| Crystal | Space group | observed | Method | Volume per atom [Å^3/atom] |
|---|---|---|---|---|
| ZrCuAl | Imm2, No. 44 | - | DFT-r2SCAN | 16.8 |
| (NH4)2TcCl6 | Fm-3m | - | r2SCAN+rVV10 | 13.7 |
| Sr3Os2O10 | C2/m, No. 12 | - | DFT-r2SCAN | 13.8 |
| MgPt9Zn2 | P4/mmm, No. 123 | - | DFT-r2SCAN | 14.9 |
| Ta2NbAu | Cmmm, No. 65 | - | DFT-r2SCAN | 17.7 |
| Na3Ni2OsO6 | C2/m, No. 12 | - | r2SCAN+U | 10.6 |
| Ag7NbS6 | Pc, No. 7 | volume = 20.50 Å³/atom (diffraction) | DFT-r2SCAN | 21.3 |
| K3CmO3 | Imma, No. 74 | - | DFT-r2SCAN | 20.8 |
| Ba4AgSn | C2/c, No. 15 | - | DFT-r2SCAN | 46.8 |
| Zn2V3O8 | R-3m, No. 166 | - | r2SCAN+U | 10.8 |
| Ca3Pt4As4 | Pmmm, No. 47 | - | DFT-r2SCAN | 20.0 |
| Rh8Pt3 | C2/m, No. 12 | - | DFT-r2SCAN | 14.1 |